Calculated properties

A sheet of monoclinic MoSnS4 [Cm, no. 8] (layer number N = 1) was studied in PBE+D3(BJ), where its formation energy per atom equals -0.4 eV atom⁻¹.

Within PET-OMat-S (machine-learned potential), a sheet of monoclinic ReMoSe4 [C2/m, no. 12] (layer number N = 1) (remark: doubtful: it includes the strain energy of another functional's geometry) is found to have a formation energy per atom of -0.4 eV atom⁻¹.

Within MS2, orthorhombic Ru6NbTaTi4 [Amm2, no. 38] (remark: doubtful: it includes the strain energy of another functional's geometry) is found to have a formation energy per atom of -0.6 eV atom⁻¹.

Within PBE+D3(BJ), rhombohedral ZnGe2SiTe2 [R3m, no. 160] is found to have a formation energy per atom of 0.1 eV atom⁻¹.

In5GaPSb5 [Cm] was studied in revPBE (remark: doubtful: it includes the strain energy of another functional's geometry), where its formation energy per atom equals -0.1 eV atom⁻¹.

Within SevenNet-l3i5+D3(BJ) (machine-learned potential), monoclinic hafnium titanate [P21, no. 4] is found to have a formation energy per atom of -3.3 eV atom⁻¹. When HfTiO4 (orthorhombic alpha-PbO2 type, disordered, Pbcn) is measured, the formation enthalpy is -2034 kJ/mol (powder, 298 K, oxide-melt solution calorimetry with tabulated oxide enthalpies).

monoclinic Ga2RbCsS4 [C2, no. 5] was studied in PBE+D4 (remark: doubtful: it includes the strain energy of another functional's geometry), where its formation energy per atom equals -1.1 eV atom⁻¹.

Within PBEsol, zinc-blende CdSe [F-43m] is found to have a formation energy per atom of -0.6 eV atom⁻¹. When CdSe (hexagonal, P63mc) is measured, the formation enthalpy is -144.8 kJ/mol (298 K).

tetragonal ZrHfCo4Si4 [P4/mmm, no. 123] was studied in PBEsol, where its formation energy per atom equals -0.9 eV atom⁻¹.

Within PBE+D3(BJ), a sheet of tetragonal MoV2WO10 [P-4, no. 81] (layer number N = 1) is found to have a formation energy per atom of -2.0 eV atom⁻¹.

Within PBE+D3(BJ), a sheet of monoclinic BiSbTe3 [P2/m, no. 10] (layer number N = 1) is found to have a formation energy per atom of -0.1 eV atom⁻¹.

Within r2SCAN, SnGe2N4 [Pm] is found to have a formation energy per atom of 0.0 eV atom⁻¹.

Within revPBE+D3(BJ), orthorhombic SnSeS [Imma, no. 74] (remark: doubtful: it includes the strain energy of another functional's geometry) is found to have a formation energy per atom of -0.5 eV atom⁻¹.

Within PBEsol, orthorhombic TaTiGe2Si2 [F222, no. 22] is found to have a formation energy per atom of -0.5 eV atom⁻¹.

Within rSCAN, Zr4Ti4N5 [P-4m2] (remark: doubtful: it includes the strain energy of another functional's geometry) is found to have a formation energy per atom of -1.5 eV atom⁻¹.

Within PBE, L10 ZnPt is found to have a formation energy per atom of -0.6 eV atom⁻¹.